Task: estimate the DFT (PBEsol) result for Ta5Ge2C3 (R-3m).
Answer: volume 13 Å³/atom

Task: estimate the r2SCAN+rVV10 result for triclinic C4H5PO4S (P-1, No. 2).
Answer: volume 12 Å³/atom

Task: estimate the r2SCAN+D3(BJ) result for triclinic C12H16NiO2S8 (P-1, No. 2).
Answer: volume 12 Å³/atom
Measurements on it find a volume of 12.35 Å³/atom (150 K, diffraction).

Task: estimate the r2SCAN+SOC result for tetragonal C5Hf4Ta (I4/m, No. 87).
Answer: volume 12 Å³/atom

Task: estimate the hybrid DFT (HSE06) result for monoclinic Ca2O8SnTi2 (C2/m, No. 12) (+1.5% uniaxial strain along [001]).
Answer: volume 13 Å³/atom

Q: What does DFT (r2SCAN) give for rhombohedral NaO2Tb (R-3m, No. 166)?
A: The volume is 14 Å³/atom.

Task: estimate the DFT (PBEsol) result for NiAs-type IrSn (-1.5% biaxial strain in the (11-20) plane).
Answer: volume 19 Å³/atom
In experiments on unstrained IrSn (P63/mmc), the volume is 19.05 Å³/atom (diffraction).

Q: What does MACE-MPA-0 (machine-learned potential) give for tetragonal Al4Mn2Sc (I4/mmm, No. 139)?
A: The volume is 15 Å³/atom.